Ag7PbP3S12 (P21/c): theory against experiment

Volume. Calculations give 21.92 Å³/atom with optB88-vdW, 19.92 Å³/atom with DFT (LDA), 21.26 Å³/atom with vdW-DF3-opt2, 21.45 Å³/atom with r²SCAN+D4, 21.18 Å³/atom with r²SCAN+D3, 21.88 Å³/atom with DFT (r2SCAN), 21.31 Å³/atom with optB86b-vdW, 20.91 Å³/atom with PBE+D3, 20.31 Å³/atom with revPBE+D3, 20.78 Å³/atom with DFT (PBEsol), 22.01 Å³/atom with r²SCANh, 20.66 Å³/atom with HSE06+D3, 21.16 Å³/atom with OFR2 and 20.85 Å³/atom with vdW-DF-cx. Experiment gives 21.37 Å³/atom (293 K, diffraction).